| crystal | space group | system | functional | result | observed |
|---|---|---|---|---|---|
| Co4PtNi2 | R3m | - | DFT (r2SCAN) | cell length a 2.556 Å; c 43.05 Å; density 11.21 g/cc; mean nearest-neighbour (NN) spacing 2.474 Å; smallest interatomic separation 2.455 Å | - |
| chalcopyrite CuAlS$_{2}$ | I$\bar{4}$2d, #122 | Ge$_\text{S}$ center, 1 in every 16 substituted | DFT (r2SCAN) | cell length a 5.298 Å; c 10.60 Å; doped-site bond distance d$_{avg}$, averaged over the 4 nearest neighbours 2.404 Å; relative change in volume per atom 1.306 % | - |
| hafnium zirconium cobalt silicide (HfZrCoSi$_{2}$) | C2/m, #12 | - | DFT (r2SCAN) | cell length a 9.858 Å; length of lattice vector b 3.852 Å; c 9.374 Å | - |
| YAl | Cmcm | - | DFT (PBEsol) | cell length a 3.720 Å; length of lattice vector b 11.57 Å; c 4.425 Å; density 4.041 g/cc; mean nearest-neighbour (NN) spacing 2.885 Å; smallest interatomic separation 2.709 Å | a = 3.884, b = 11.522, c = 4.385 Å (on the paper's own axes), density = 3.921 g/cm³ (X-ray density) |